Computed values

rhombohedral Bi2Te2Se (R-3m, no. 166) by PBE+D3(BJ) (remark: doubtful: the gap is so narrow that the bands may be crossed or inverted) → theoretical direct gap E_g,dir 0.049 eV; vs measured: band gap 0.3 eV (kawazulite, rhombohedral tetradymite-type, single crystal, 295 K, infrared reflectance with Kramers-Kronig analysis)
monoclinic BiSb3Te6 (Pm, no. 6) by DFT-HSE06 → theoretical direct gap E_g,dir 0.272 eV; vs measured: BiSb3Te6 (alloy, R-3m): band gap 0.17 eV (FTIR absorption edge)
monoclinic WMoS4 (C2/m, no. 12), free-standing 2D crystal, 2 layers by vdW-DF-cx → theoretical direct gap E_g,dir 1.664 eV; vs measured: bulk Mo0.5W0.5S2 (alloy, 2H, P63/mmc): smallest direct gap 1.94 eV (80 K, reflectance spectroscopy)
cinnabar-type CdTe (P3221), (10-10) surface, 9.3 Å film by DFT-PBEsol → theoretical direct gap E_g,dir 0.650 eV; vs measured: bulk CdTe (sphalerite, F-43m): band gap 1.5 eV (at Γ)
β-lithium antimonide(110) surface, 9.2 Å film by HSE06@PBE → theoretical direct gap E_g,dir 1.399 eV; vs measured: Li3Sb (Fm-3m): smallest direct gap 3.1 eV (film, optical)
orthorhombic Ta2O5 (tantalum pentoxide) (Cmmm, no. 65) by PBE0@PBE → theoretical direct gap E_g,dir 5.168 eV; vs measured: Ta2O5 (Amm2): band gap 4.0 eV (powder, diffuse reflectance)
NbVO5 (Cm), (010) surface, 9.3 Å film by DFT (LDA) → theoretical direct gap E_g,dir 1.706 eV
trigonal Al2AsSb(11-20) surface (P3m1, no. 156), 8.4 Å film by GLLB-SC → theoretical direct gap E_g,dir 2.528 eV